- Au1 Ge2 La1 Mg1 (I4̄m2): HSE03 lowest zone-centre optic mode frequency (negative when imaginary) 31.81 cm-1
- zincblende gallium(III) nitride, -1.6% biaxial strain in the (001) plane: GFN1-xTB (tight binding) strain energy Es 3.142 meV atom⁻¹, mean biaxial stress (tension positive) -2.462 GPa
- Ge1 Si3 Sn2 (P3m1), -0.75% biaxial strain in the (0001) plane: HSE06 calculated direct gap Eg,dir 0.551 eV, strain energy Es 1.553 meV atom⁻¹, mean biaxial stress (tension positive) -1.284 GPa
- Hg3Zn4S7 (I-4m2): LDA electron effective mass m* 0.08 mₑ
- Zr2PdAu3 (P4mm): MACE-MPA-0 (machine-learned potential) (remark: without LO-TO splitting) highest Γ-point phonon frequency 185 cm-1
- Cr1 Hf1 Mo3 Zr1 (R3m): PBEsol (remark: without LO-TO splitting) highest Γ-point phonon frequency 345 cm-1
- Pt1 Ru1 W2 (Amm2): LDA (remark: doubtful: it includes the strain energy of another functional's geometry) formation energy 0.0 eV/atom
- Al3 As2 Bi1 Ga1 Sb1 (Cm): HSE06 formation energy -0.3 eV/atom
- Au1 In2 Pd1 (Fm3̄m): LDA (remark: without LO-TO splitting) highest Γ-point phonon frequency 133 cm-1
- Ruddlesden-Popper distrontium titanate, +0.5% biaxial strain in the (110) plane: rigid-ion Morse (force field) volume per atom 14 A^3/atom [measured: unstrained Sr2TiO4 (I4/mmm): volume = 13.58 Å³/atom (diffraction)]
- Hf1 S1 Se1 (P3m1), +2% biaxial strain in the (0001) plane: r²SCAN+D3(BJ) a-axis lattice constant 3.764 Å, cell length c 23.96 Å, density 6.540 g/cc, ⟨dNN⟩ 2.610 Å, minimum first-shell coordination distance d_min of S 2.558 Å, first-shell S bond distance (max.) 2.571 Å
- In4NSb3 (R3m): PET-OMAD-S (machine-learned potential) (remark: without LO-TO splitting) highest Γ-point phonon frequency 485 cm-1
- Bi3 Ga5 In1 P3 (P3m1): r2SCAN density of electronic states g(E) within roughly 0.4 eV on either side of the Fermi level 0.155 states/eV per atom
- B1 cadmium(II) sulfide, +1% biaxial strain in the (111) plane: r2SCAN volume per atom 21 A^3/atom [measured: unstrained CdS (F-43m): volume = 24.81 Å³/atom (diffraction)]
- Ag2 Br2 Cl4 In1 Li1 (P1), on the lattice of Na2LiInBr2Cl4: r2SCAN (remark: without LO-TO splitting) highest Γ-point phonon frequency 248 cm-1
- Cl2 Rb1 (I4/mmm): WC calculated direct gap Eg,dir 2.640 eV
- Cd2 Ir1 (Fm3̄m): MS0 volume per atom 21 A^3/atom
- GeBiSe3 (P-31m): r²SCAN+rVV10 calculated bandgap 0.6 eV
- In1 S3 Si1 (C2/m): r²SCAN+D3(BJ) electron effective mass m* 0.55 mₑ
- LiTaIrAl (F-43m): PBEsol harmonic average of the effective mass of holes over crystal directions 0.272 mₑ, Voigt–Reuss–Hill shear modulus 106.5 GPa, Young's modulus (Voigt–Reuss–Hill average) 269.5 GPa, stiffness matrix element C11 280.7 GPa, stiffness matrix element C12 147.2 GPa
- F6 Fr3 Y1 (I4/m): HSE06 calculated bandgap 7.5 eV
- Rh2 Ta5 (I4/mmm): PBEsol volume per atom 17 A^3/atom
- As2 Ca1 Ir2 (I4/mmm), on the lattice of SrIr2As2: r2SCAN (remark: without LO-TO splitting) highest Γ-point phonon frequency 259 cm-1
- Ag1 Bi1 Cd1 (C2/m): HSE06 calculated bandgap 0.0 eV
- Al4 Cu2 Fe1 (I4/mmm): r2SCAN (remark: without LO-TO splitting) highest Γ-point phonon frequency 388 cm-1
- V2MoSi (Ama2): PET-MAD-S 1.6 (machine-learned potential) Voigt–Reuss–Hill shear modulus 123.2 GPa, Young's modulus (Voigt–Reuss–Hill average) 310.9 GPa, Hill-averaged Poisson ratio 0.262, polycrystalline longitudinal elastic wave velocity vl 7.371 km/s, transverse acoustic velocity vT in polycrystalline form 4.189 km/s, Debye temperature from elastic constants 584.4 K
- TaMo6 (R-3m): r2SCAN basal-plane resistivity due to electron-phonon scattering at room temperature 6.329 μΩ·cm, phonon contribution to the c-axis resistivity at room temperature 5.827 μΩ·cm, EPC constant λ 0.293, electronic mean free path at room temperature 15.59 nm
- Hf5BN4 (I4/m), at 1.5 GPa: r²SCAN+rVV10+SOC density of electronic states g(E) within roughly 0.2 eV on either side of the Fermi level 0.241 states/eV per atom
- Heusler NbNi₂Ga: HSE06 calculated bandgap 0.0 eV [measured: band gap = 0 eV (a metal, no gap)]
- Ag1 Au1 Cs2 Te2 (P6̄m2): N12 (remark: without LO-TO splitting) highest Γ-point phonon frequency 134 cm-1
- Br1 Cl5 Mn1 Rb2 (I4mm): SCAN+rVV10 highest spin moment of any atom 3.001 Bohr magnetons
- Ni1 Y2 Zn1 (Amm2): rev-vdW-DF2 density of electronic states g(E) within roughly 0.2 eV on either side of the Fermi level 0.905 states/eV per atom, average Fermi velocity 2.717 10⁵ m/s